{"formula": "orthorhombic-I HfO₂", "case": "-1.6% (001) biaxial strain", "xc": "HSE06@PBE", "calculated smallest direct gap [eV]": 5.888, "lab value": "unstrained HfO2 (monoclinic, P21/c): smallest direct gap = 5.61 eV (powder, 300 K, diffuse reflectance)"}
{"formula": "SmZnSi", "sg": "P4/nmm", "case": "uniaxially strained by -4.5% along [100], zero transverse strain", "xc": "SevenNet-0 (machine-learned potential)", "E_strained − E_unstrained [meV atom⁻¹]": 15.56, "uniaxial stress (tension positive) [GPa]": -5.711}
{"formula": "ordered NbAs₀.₅P₀.₅", "sg": "Imm2", "case": "-0.75% uniaxial deformation along [001]", "xc": "RPBE", "calculated energy band gap [eV]": 0.00}
{"formula": "Co₂NiSi₆", "sg": "P3̄m1", "xc": "DFT-PBEsol", "D(E) averaged from about 0.2 eV below to about 0.2 eV above EF [states/eV per atom]": 0.229}